## Ga2InAlO6 [R3, #146]
MACE-MPA-0 (machine-learned potential) results
volume: 10.3 Å³/atom

## Cd7S6Se [R3m, #160], biaxially strained by -1% in the (0001) plane
PET-OMAD-S (machine-learned potential) results
volume: 24.9 Å³/atom

## SnAl3IrMn3 [P-6m2, #187], biaxially strained by -0.8% in the (0001) plane
PBE results
volume: 14.2 Å³/atom

## TaP [P-62m]
vdW-DF-cx results
volume: 17.7 Å³/atom

## Mo2W3 [C2/m, #12], biaxially strained by -1% in the (010) plane
EAM (force field) results
volume: 15.7 Å³/atom

## Ga2In6Te7S [Amm2, #38]
r²SCAN results
volume: 31.3 Å³/atom

## Cd2AsI [R-3m, #166]
PBEsol results
volume: 26.0 Å³/atom

## strontium hydride [Fm-3m, #225]
PBE+D2 results
volume: 16.3 Å³/atom
experimental value: SrH2 (Pnma): volume = 14.93 Å³/atom (293 K, diffraction)